First-principles data

Within PBE+D3(BJ), RbAgBrI (R3m) is found to have an atomic volume of 34 A^3/atom. Within GGA-PBE, MnPt6Ni5 (#123) (+1% equibiaxial strain in (001)) is found to have an atomic volume of 14 A^3/atom. Hf2C (#166) was studied in r²SCAN, where its atomic volume equals 16 A^3/atom. Measurements on PdSe2 (Pbca) find a volume of 21.20 Å³/atom (diffraction). 1T-PdSe2 (P-3m1) was studied in optB88-vdW, where its atomic volume equals 21 A^3/atom. CdMnSe2 (#6) (+3% equibiaxial strain in (100)) was studied in PET-OMat-S (machine-learned potential), where its atomic volume equals 29 A^3/atom. Within r²SCAN, ordered Si0.5Ge0.5 (#194) is found to have an atomic volume of 18 A^3/atom. Within revPBE+D3(BJ), Cd2SSe (Cm) (Cm order with 44% unlike pairs) is found to have an atomic volume of 27 A^3/atom. NbNiAl2 (#225) was studied in MACE-MPA-0 (machine-learned potential), where its atomic volume equals 14 A^3/atom. In experiments on unstrained BaTiO3 (P4mm), the volume is 12.86 Å³/atom (diffraction). tetragonal perovskite BaTiO3 (-0.75% equibiaxial strain in (100)) was studied in GGA-PBEsol, where its atomic volume equals 13 A^3/atom. NiAuSi4 (#123) was studied in GGA-PBE, where its atomic volume equals 16 A^3/atom. Within MACE-MPA-0 (machine-learned potential), WVN2 (P63/mmc) is found to have an atomic volume of 9 A^3/atom. Ti3SiO4 (#44) was studied in GGA-PBEsol, where its atomic volume equals 10 A^3/atom. Experiment gives unstrained PbTiO3 (P4mm) a volume of 12.62 Å³/atom (298 K, diffraction). Within MACE-MPA-0 (machine-learned potential), PbTiO3 (#38) (-2% equibiaxial strain in (100)) is found to have an atomic volume of 13 A^3/atom. In experiments on unstrained Au (Fm-3m), the volume is 16.88 Å³/atom (293 K, diffraction). Au (Fm-3m) (+4.5% biaxial strain in the (001) plane) was studied in SevenNet-0 (machine-learned potential), where its atomic volume equals 18 A^3/atom. Within r²SCAN, Ti3MoN2 (Imm2) (+1.5% uniaxial strain along [001]) is found to have an atomic volume of 13 A^3/atom. Within SevenNet-l3i5 (machine-learned potential), W2MoTaN4 (#156) is found to have an atomic volume of 11 A^3/atom. As measured, unstrained Cs2AgTaS4 (Fddd) has a volume of 32.40 Å³/atom (diffraction). Within AM05, Cs2AgTaS4 (#70) ([100] axis strained uniaxially by -1.5%) is found to have an atomic volume of 33 A^3/atom. ordered Ge0.25Si0.75O2 (#12) (+1% equibiaxial strain in (100)) was studied in CHGNet 0.3.0 (machine-learned potential), where its atomic volume equals 9 A^3/atom. In the lab, unstrained Na3MnCPO7 (P21/m) shows a volume of 12.01 Å³/atom (300 K, diffraction). sidorenkite (Na3MnCPO7) ([001] axis strained uniaxially by -1%) was studied in GGA-PBEsol, where its atomic volume equals 12 A^3/atom. In experiments on PbTe (Fm-3m), the volume is 33.61 Å³/atom (298 K, diffraction). PbTe (Pm-3m) was studied in GFN1-xTB (tight binding), where its atomic volume equals 25 A^3/atom. Within GFN1-xTB (tight binding), Co4NiSi10 (#87) (-2.25% equibiaxial strain in (001)) is found to have an atomic volume of 14 A^3/atom. Measurements on BP (F-43m) find a volume of 11.68 Å³/atom (diffraction). Within GFN1-xTB (tight binding), BP (#194) is found to have an atomic volume of 16 A^3/atom. BiCuSeO (#129) (at p = 7.5 GPa) was studied in DFT-LDA, where its atomic volume equals 16 A^3/atom. Ca4Nb2O9 (#164) was studied in GGA-PBE, where its atomic volume equals 14 A^3/atom. ordered ZnS0.5Se0.5 (#160) was studied in optB88-vdW, where its atomic volume equals 22 A^3/atom. ordered Ge0.75Si0.25 (#8) was studied in PET-OMat-S (machine-learned potential), where its atomic volume equals 23 A^3/atom. Experiment gives NbN (Fm-3m) a volume of 10.57 Å³/atom (diffraction). NbN (Fm-3m) was studied in GGA-PBEsol, where its atomic volume equals 10 A^3/atom. Bi4SbO4Br (C2/m) was studied in GGA-PBE, where its atomic volume equals 21 A^3/atom. Within MACE-MPA-0 (machine-learned potential), Ba3IrMn2O9 (#160) is found to have an atomic volume of 14 A^3/atom. Within WC, GeSc2Se2Te2 (#119) (-3.6% equibiaxial strain in (001)) is found to have an atomic volume of 24 A^3/atom. Within GFN1-xTB (tight binding), CuPt-ordered GaP0.5As0.5 is found to have an atomic volume of 23 A^3/atom. ordered LaAl0.5Ga0.5O3 (#148) (at p = 20 GPa) was studied in GGA-PBE, where its atomic volume equals 11 A^3/atom.